cubic aluminium phosphide, cell parameters taken from GaP | LDA | ε∞ (isotropic average) 8.291 | isotropically averaged refractive index n(λ → ∞) 2.880 | signed birefringence (nε − nω) 0.000 [observed: unstrained AlP (F-43m): electronic permittivity 7.54; unstrained AlP (zincblende, F-43m): refractive index 3 (at 500 nm)]
InScSe₂Te (space group #160) | PBE+D3(BJ) (remark: doubtful) | ε∞ (isotropic average) 13.69 | isotropically averaged refractive index n(λ → ∞) 3.699
BP (boron monophosphide) (space group #216), cell parameters taken from BAs | PBE+D3(BJ) | ε∞ (isotropic average) 9.355 [observed: unstrained BP (zinc-blende, F-43m): electronic permittivity 8.2]
Mg₂PbSe₃ (space group #164) | PBE (remark: doubtful) | ε∞ (isotropic average) 9.429 | isotropically averaged refractive index n(λ → ∞) 3.071